Computed values

Compound  Space group  Case  Functional  Remark  Result  experimental value
OsCaBa2O6  I4/m, No. 87  -  PBEsol+SOC  not the ground state; doubtful: the run may have ended in a false, metastable or unconverged electronic or spin state  net magnetization 0.08 Bohr magnetons per atom  -
ZnCdGeSe4  I-4, No. 82  -  TASK  -  effective mass of electrons 0.24 m0  -
NaCs3Se4  Immm, No. 71  -  PBEsol+D3(BJ)  doubtful: the gap is so narrow that the bands may be inverted  effective mass of electrons 0.30 m0  -
In5TlCu2P4S4  I-42m, No. 121  -  MACE-MPA-0 (machine-learned potential)  -  C44 31.94 GPa; Voigt-Reuss-Hill Poisson ratio ν_VRH 0.337; polycrystalline longitudinal elastic wave velocity v_l 4.341 km/s; isotropic aggregate V_S 2.154 km/s; Debye temperature Θ_D from the average sound velocity 248.0 K  -
MgGeIn2Sb2O8  Cm, No. 8  -  PBEsol  -  hole effective mass (harmonic mean over directions) 2.317 m0  -
Ge2Te5  C2/m, No. 12  sheared by +1.8% between the [100] and [010] axes  PBEsol  -  energy difference ΔE with respect to the unstrained lattice 0.600 meV atom⁻¹; τ 0.354 GPa  -
FeB  P-6m2, No. 187  -  PET-OMat-S (machine-learned potential)  -  mean atomic volume 8.1 Å3/atom  FeB (Pnma): volume = 8.23 Å³/atom (300 K, diffraction)
Al4CuNiCo2  Pmm2, No. 25  -  HSE06  -  compression modulus 173 GPa  -
Sc2Ge2O7  P4_32_12, No. 96  -  PBEsol  -  formation energy per atom -2.59 eV atom⁻¹  -
Pd2TiZr  P4/mmm, No. 123  -1.5% (001) biaxial strain  HSE03  -  calculated band gap 0.00 eV  -
Co4Pt5Zn  P4/mmm  -  LDA  -  compression modulus 263 GPa  -
AlCoFe  I4mm, No. 107  in the unit cell of FeCoGa  r2SCAN  doubtful  orbital moment m_orb of the most strongly magnetic element 0.057 Bohr magnetons  -
PbCoRh2  I4/mmm, No. 139  sheared by +3% between the [001] and [100] axes  r2SCAN  -  DOS within ~0.2 eV of E_F 0.366 states/eV per atom; average band velocity magnitude at E_F 5.911 10⁵ m/s; spin polarisation in the vicinity of the Fermi level -10.77 %; largest local spin magnetic moment μ_spin 2.113 Bohr magnetons; energy difference ΔE with respect to the unstrained lattice 3.443 meV atom⁻¹; τ 2.392 GPa  -
Ta2Se3  P2_1/m, No. 11  -  r2SCAN  -  DOS within ~0.2 eV of E_F 0.401 states/eV per atom  -
Sr2Fe4GeP3  Amm2  +2.25% shear strain between [100] and [010]  PBEsol+DMFT  -  largest lasting magnetic moment of any d shell in the paramagnetic regime 0.247 Bohr magnetons; maximum instantaneous local moment of a d shell 1.707 Bohr magnetons; QP mass enhancement 1.365  -
AlScLi2O4  R-3m, No. 166  -  SevenNet-l3i5 (machine-learned potential)  -  lowest zone-centre optic mode frequency (negative when imaginary) -175.6 cm⁻¹  -